We ran MACE-MPA-0 (machine-learned potential) on the (100) surface of Co2N [Pnnm] (4.2 Å film) and found that its surface energy is 1.6 J/m2.
We ran HISS on the (10-10) surface of hexagonal Nb<sub>2</sub>CoNi<sub>3</sub> intermetallic [P6<sub>3</sub>/mmc, No. 194] (film 12.3 angstroms in thickness) and found that its theoretical band gap is 0.0 eV.
We ran LDA on a nanosheet of hexagonal titanium selenide TiSe<sub>2</sub> [P6<sub>3</sub>/mmc, No. 194] (1-layer-thick film) (remark: doubtful) and found that its work function is 5.6 eV.
When the (010) surface of orthorhombic YPdGa<sub>2</sub> intermetallic [Cmcm, No. 63] (film 5.0 angstroms in thickness) is calculated with HSE06, the density of states within about 0.2 eV of the Fermi level is 0.524 states/eV per atom.
When Au substituting for Ag (next to 6 Ag and 6 Co) in Co5Ag2Cu [P3m1] (25% Au) is calculated with PBEsol+DMFT, the largest lasting moment of a d shell in the paramagnet is 1.442 μB and the largest instantaneous moment of a d shell is 1.812 μB.
We ran MGGAC on orthorhombic radium gold oxide Ra<sub>2</sub>AuO<sub>3</sub>(001) [Immm, No. 71] (film 13.4 angstroms in thickness) and found that its density of states within about 0.2 eV of the Fermi level is 0.073 states/eV per atom.
We ran HSE06 on the (11-20) surface of ZrNi2Sn [P63/mmc] (10.6 Å film) and found that its theoretical band gap is 0.0 eV. Measurements on bulk ZrNi2Sn (Heusler, Fm-3m) find a band gap of 0 eV (a metal, no gap).
We ran LDA on a neutral Na-on-Sc antisite in Cs2NaScH6 [Fm-3m] (40-atom cell, from the pure elements) (remark: doubtful: it includes the strain energy of another functional's geometry) and found that its formation energy is 5.3 eV.
We ran HISS on the (110) surface of tetragonal Ir<sub>3</sub>PtAl<sub>4</sub> intermetallic [P4/mmm, No. 123] (film 10.3 angstroms in thickness) (remark: doubtful: it includes the strain energy of another functional's geometry) and found that its surface energy is 2.4 J/m2.
When tetragonal CaRh<sub>2</sub>GeP(100) [I4mm, No. 107] (film 8.0 angstroms in thickness) is calculated with r2SCAN+D3(BJ), the density of states within about 0.2 eV of the Fermi level is 0.578 states/eV per atom.
We ran r2SCAN on the (100) surface of orthorhombic ScNiCu intermetallic [Cmcm, No. 63] (film 5.9 angstroms in thickness) and found that its work function is 4.0 eV.
When barite-type TlO<sub>4</sub>Cl(001) (film 11.2 angstroms in thickness) is calculated with r2SCAN, the surface energy is 0.1 J/m2.
We ran r2SCAN+SOC on tetragonal tantalum aluminum silicide Ta<sub>4</sub>AlSi [I422, No. 97] and found that its density of states within about 0.2 eV of the Fermi level is 0.583 states/eV per atom.
We ran PBEsol on half-Heusler ScNiBi(110) (film 10.9 angstroms in thickness) and found that its surface energy is 1.4 J/m2.
When Bi<sub>Si</sub> in wurtzite-stannite Cu<sub>2</sub>MnSiSe<sub>4</sub> (1 of 4 replaced) is calculated with PET-OMat-S (machine-learned potential), the substitution energy is 1.0 eV.
When Mo<sub>Ge</sub> in tetragonal Zr<sub>3</sub>GeO<sub>8</sub> [I-42m, No. 121] (1 of 4 replaced) is calculated with PBEsol (remark: doubtful: differences from other cells or methods may come from unequal k-meshes, smearings or other settings), the largest spin moment on one atom is 1.089 μB.
When the (10-10) surface of TiNiSi [P-62m] (20.9 Å film) is calculated with BEEF-vdW, the work function is 3.8 eV.
When the (101) surface of tetragonal CaCu<sub>4</sub>Zn<sub>4</sub> intermetallic [I4/m, No. 87] (film 15.1 angstroms in thickness) is calculated with PBEsol, the density of states within about 0.2 eV of the Fermi level is 0.418 states/eV per atom.
When L12 PtNi<sub>3</sub>(111) (film 6.2 angstroms in thickness) is calculated with HSEsol, the density of states within about 0.2 eV of the Fermi level is 0.330 states/eV per atom, the spin polarisation near the Fermi level is -52.99 % and the largest spin moment on one atom is 1.150 μB.
We ran r2SCAN+rVV10 on tetragonal calcium cobalt nickel germanide CaCoNiGe<sub>2</sub>(100) [I-4m2, No. 119] (film 4.0 angstroms in thickness) and found that its work function is 4.0 eV.
We ran MACE-MPA-0 (machine-learned potential) on neutral V<sub>Mg</sub> (next to 4 Au, 2 Mg and 8 Zn) in orthorhombic Mg<sub>2</sub>AuZn<sub>3</sub> intermetallic [Fmmm, No. 69] (relative to the pure elements, supercell of 36 atoms) and found that its formation energy is 1.1 eV.
When the (110) surface of WCr8 [I4/mmm] (6.1 Å film) is calculated with r2SCAN+rVV10, the work function is 5.0 eV.
We ran PET-OMat-S (machine-learned potential) on Au<sub>V</sub> in L12 VCo<sub>3</sub> (1 of 8 replaced) and found that its substitution energy is 2.3 eV.
When Mo substituting for W in TiTa6W [Pm-3] (1 in 4) is calculated with r2SCAN+SOC, the density of states within about 0.4 eV of the Fermi level is 0.932 states/eV per atom.
When Ca2SiO4 [C2/c] is calculated with PBEsol, the volume is 13 Å³/atom. In experiments on Ca2SiO4 (P21/c), the volume is 12.36 Å³/atom (diffraction).
We ran r2SCAN on SrCa3Sn2O8 [Amm2] (remark: doubtful: the cell and its end members may not have kept one structure) and found that its energy of mixing from Sr2SnO4 and Ca2SnO4 in the I4/mmm structure is 7.183 meV/atom.
When a sheet of WSnS4 [Cm] (2 layers) is calculated with LDA, the theoretical band gap is 0.0 eV.
We ran PBEsol on Cu<sub>Pt</sub> (next to 6 S) in a sheet of Pt<sub>3</sub>SeS<sub>5</sub> (1 of 9 replaced) and found that its substitution energy is 2.1 eV.
When a (10-11) slab of yttrium carbide Y<sub>2</sub>C (thickness ≈ 9 Å, Sc substituted for the outermost Y) is calculated with LDA, the work function is 3.0 eV.
We ran PBEsol on DyBiV2O8 [I-4m2] and found that its volume is 14 Å³/atom.
When neutral Vac<sub>Sr</sub> (site 2 of 2) in orthorhombic strontium molybdenum vanadium oxide Sr<sub>4</sub>MoVO<sub>8</sub> [Cmmm, No. 65] (supercell of 28 atoms) is calculated with r2SCAN, the density of states within about 0.4 eV of the Fermi level is 0.245 states/eV per atom and the largest spin moment on one atom is 1.109 μB.
We ran vdW-DF2 on orthorhombic calcium zinc germanide Ca<sub>2</sub>Zn<sub>3</sub>Ge [Pmc2<sub>1</sub>, No. 26] (remark: doubtful: it includes the strain energy of another functional's geometry) and found that its formation energy is -0.4 eV/atom.